First-principles data

Rh₃As₂ (space group P3̄m1, #164)
functional: PBEsol
remark: without LO-TO splitting
highest zone-center phonon: 249 cm-1

MoPt₃ (space group I4/mmm, #139)
functional: r²SCAN
remark: without LO-TO splitting
highest zone-center phonon: 180 cm-1

CaLaAuCu (space group F4̄3m, #216)
functional: SOGGA
remark: without LO-TO splitting
highest zone-center phonon: 181 cm-1

FeGa (space group Cmcm, #63)
functional: PBEsol
remark: not the ground state; without LO-TO splitting
highest zone-center phonon: 294 cm-1

In2Al4P3As3 (space group P3m1)
functional: PBEsol
remark: without LO-TO splitting
highest zone-center phonon: 447 cm-1

WC-type WN, (101̄0) biaxial strain, ε = +1%
functional: HSE06
remark: without LO-TO splitting
highest zone-center phonon: 479 cm-1

In2Si2O7 (space group C2/m)
functional: r²SCAN
remark: without LO-TO splitting
highest zone-center phonon: 1154 cm-1
measured: highest zone-centre phonon = 1175 cm⁻¹ (infrared spectroscopy)

Mg2SeTe (space group R-3m)
functional: optB88-vdW
remark: without LO-TO splitting
highest zone-center phonon: 302 cm-1